Simulation summary

ordered Sn0.5Si0.5O2 (space group Cmmm, No. 65) by hybrid DFT (HSE06) -> computed band gap 3.69 eV
Ga3ScAl2N6 (space group P31m), -0.5% biaxial strain in the (0001) plane by DFT-PBEsol -> strain normal to the (0001) plane 0.370 %
NaW3O9 (space group P6/mmm) by DFT-PBE -> volume 14.2 Å³ per atom
GaAlNP (space group P3m1, No. 156), (0001) plane strained biaxially by +2% by DFT (r2SCAN) -> volume 15.6 Å³ per atom
1T-PtSe2 (space group P-3m1) by r2SCAN+rVV10 -> density of states at the Fermi level 0.213 states/eV per atom
La-Rh-Sn compound LaRhSn3 (space group I4mm, No. 107) by DFT (r2SCAN) -> density of states within about 0.2 eV of the Fermi level 0.340 states/eV per atom
Y2MnFeO6 (space group P-6m2) by MACE-MPA-0 (machine-learned potential) (remark: not the ground state) -> volume 13.1 Å³ per atom
L12 Pd3Au (space group Pm-3m, No. 221), (110) plane strained biaxially by -1% by DFT-PBEsol -> lowest optical phonon at the zone centre (negative if imaginary) 124.3 cm⁻¹
mercury zinc oxide (HgZn2O3) (space group Cm, No. 8) by DFT-PBEsol -> volume 13.5 Å³ per atom
CdZrO2Br2 (space group P4mm, No. 99), P = 1 GPa by HSE06@PBE -> computed band gap 2.94 eV
niobium tungsten selenide (NbWSe4), 2D form by PBE+rVV10L -> computed band gap 0.00 eV
cubic SnTiO3 (space group Pm-3m) by MACE-MPA-0 (machine-learned potential) -> longitudinal speed of sound in a polycrystal 7.082 km/s, transverse speed of sound in a polycrystal 3.680 km/s, elastic Debye temperature 531.6 K
HgZnSiS4 (space group I-4), on the lattice of HgZnSiSe4 by PET-OMAD-S (machine-learned potential) -> shear modulus (Hill average) 19.56 GPa, Young's modulus (Hill average) 46.90 GPa, elastic constant C11 42.07 GPa, elastic constant C12 12.27 GPa, elastic constant C13 19.71 GPa, elastic constant C33 48.54 GPa
SnPtS2Se2 (space group P3m1, No. 156) by HSE06@PBE -> computed band gap 0.84 eV
sodium manganese vanadium fluoride (NaMnVF6) (space group P42nm, No. 102), (001) plane strained biaxially by +0.5% by HSEsol -> largest spin moment on one atom 4.636 μB
BaFe2P2 (space group I4/mmm) by DFT-PBEsol -> volume 17.2 Å³ per atom [measured: volume = 18.35 Å³/atom (diffraction)]
ordered InP0.25As0.75 (space group P3m1, No. 156) by DFT-PBE -> energy of formation -0.23 eV per atom
Co6PdNi (space group Pm), -3% biaxial strain in the (001) plane by PET-OMat-S (machine-learned potential) -> volume 10.9 Å³ per atom
Ti-Ta-Co compound TiTaCo6 (space group P4/mmm, No. 123), ε_[100] = +2.4%, uniaxial by DFT-PBEsol -> density of states within about 0.2 eV of the Fermi level 1.071 states/eV per atom
InGaSeTe (space group Ima2), +1.5% biaxial strain in the (001) plane, other dimensions held by DFT-PBE -> energy relative to the unstrained cell 2.122 meV/atom, mean in-plane stress, positive in tension 0.824 GPa
PbSiCTe (space group R3m, No. 160) by r2SCAN+rVV10 (remark: doubtful) -> hole mass (harmonic mean over directions) 0.672 m_e
AsTaF8 (space group Cmmm, No. 65), P = 1.5 GPa by SevenNet-0+D3(BJ) (machine-learned potential) -> volume 14.1 Å³ per atom
Pt-Ni-Al compound PtNiAl3 (space group P3m1, No. 156), ε_[1-100] = -0.8%, uniaxial by DFT-PBE -> lattice constant a 4.124 Å, lattice constant c 5.093 Å, density 7.369 g/cm³, mean distance to the nearest neighbour 2.486 Å, shortest distance from Al to its first shell of neighbours 2.461 Å, longest distance from Al to its first shell of neighbours 3.094 Å
ordered AlTe0.5Se0.5, 2D form by DFT-PBE -> mean in-plane Young's modulus of the sheet 59.93 N/m